AlB2-type VB<sub>2</sub> (11-20) [P6/mmm], 4.5 Å thick by PBE => surface energy per unit area 3.31 J/m²
Mn3Co3As2P [P-6] by PBE => average volume per atom 12.4 Å³/atom
In<sub>5</sub>NP<sub>2</sub>As<sub>2</sub> (11-20) [R3m], 4.2 Å thick by PBE => mean nearest-neighbour distance 2.423 Å, separation of the film's two opposite outermost atomic planes 3.023 Å, shortest interatomic distance d<sub>min</sub> 2.091 Å
δ-WN [P-6m2] by PBEsol => average volume per atom 10.1 Å³/atom; vs measured: volume 10.23 Å³/atom (diffraction)
TiO<sub>2</sub>(B) [C2/m], (001) facet, 12.5 Å thick by HSE06 => electron affinity 3.89 eV; vs measured: TiO2 (rutile, P42/mnm): electron affinity 4 eV
RuNiAl<sub>3</sub> [I4mm], v<sub>Ru</sub><sup>0</sup> center, supercell of 25 atoms by PBEsol => average nearest-neighbor outward relaxation at the defect site -0.034 Å, max. displacement of host atoms 0.174 Å
TiPtCuAl3 [Amm2] by MS2 => average DOS within approximately ±0.4 eV of the Fermi level 0.474 states/eV per atom
ordered Ge<sub>0.7</sub>Sn<sub>0.1</sub>Si<sub>0.2</sub> [Imm2] by PW91 (remark: doubtful: it includes the strain energy of another functional's geometry) => ΔE<sub>mix</sub> vs. Cm Ge<sub>7</sub>Si<sub>3</sub> and Cm Ge<sub>7</sub>Sn<sub>3</sub> 21.97 meV/atom
InSbSe3 [R3m] by PBEsol+D3(BJ) => average volume per atom 24.1 Å³/atom
ordered Hf<sub>0.75</sub>Zr<sub>0.25</sub>S<sub>1.25</sub>Se<sub>0.75</sub> [Cm] by MACE-MPA-0 (machine-learned potential) (remark: doubtful: it includes the strain energy of another functional's geometry) => ΔH<sub>f</sub> -1.48 eV per atom
AlPO<sub>4</sub> (001) [P2<sub>1</sub>], 9.0 Å thick by WC => electron affinity 4.11 eV
SnCuO<sub>2</sub> [P4mm], freestanding sheet, 3-layer-thick film by PBEsol (remark: doubtful: it includes the strain energy of another functional's geometry) => cleavage energy E<sub>cl</sub> 0.08 J/m²